DFT results

compound  space group  method  result  experiment
rhombohedral PtO2  R-3m  optB86b-vdW  theoretical smallest direct gap 1.88 eV  -
orthorhombic ordered K0.75Li0.25Si  Pnma  HSE06  theoretical smallest direct gap 2.15 eV  -
monoclinic MoB2O6  C2  HSE06  theoretical smallest direct gap 5.87 eV; theoretical Eg (with SOC) 5.87 eV; crystallographic density Dx 2.57 g/cc; decomposition energy (negative if stable) 46 meV/atom  -
tetradymite-type Bi2Te2Se  -  HSE06  theoretical smallest direct gap 0.71 eV  band gap = 0.29 eV (maximum of Bi2Te3-Bi2Se3 solid solutions, near this composition)
trigonal CdGeTeSe  P3m1  r2SCAN+rVV10  theoretical smallest direct gap 1.15 eV  -
trigonal Al2SeS2  P3m1  HSE06+D3  theoretical smallest direct gap 2.70 eV; crystallographic density Dx 3.31 g/cc; decomposition energy (negative if stable) 37 meV/atom  -
TiSn2O4  P42/mbc  HSE06  theoretical smallest direct gap 2.03 eV  band gap = 1.5 eV (powder, surface photovoltage spectroscopy)
BaMgCdAs2  P4/nmm  HSE06+D3  theoretical smallest direct gap 1.03 eV; theoretical Eg (with SOC) 0.89 eV; crystallographic density Dx 5.75 g/cc; decomposition energy (negative if stable) 35 meV/atom  -
monoclinic KNaGdScS4  P2/m  HSE06  theoretical smallest direct gap 2.79 eV  -
orthorhombic InGaGeAs2  Imm2  HSE06  theoretical smallest direct gap 0.63 eV  -
CdGa2SnAs4  I-42m  HSE06  theoretical smallest direct gap 0.63 eV  -
orthorhombic Be3I4Br2  Pna2_1  HSE06+D3  theoretical smallest direct gap 5.21 eV; crystallographic density Dx 4.22 g/cc  -
ICl3  P212121  HSE06+D3  theoretical smallest direct gap 3.32 eV; crystallographic density Dx 3.21 g/cc  ICl3 (P-1): density = 3.2 g/cm³
monoclinic HfSnS4  P2/m  HSE06+D3  theoretical smallest direct gap 1.53 eV; crystallographic density Dx 5.43 g/cc; decomposition energy (negative if stable) 61 meV/atom  -
AgAsS2  Cc  HSE06  theoretical smallest direct gap 1.40 eV  AgAsS2 (phase not stated): smallest direct gap = 2.14 eV (293 K, photoconductivity spectral maximum)
Rb2CdZn2Sn2Sb6  I-42m  HSE06  theoretical smallest direct gap 0.85 eV  -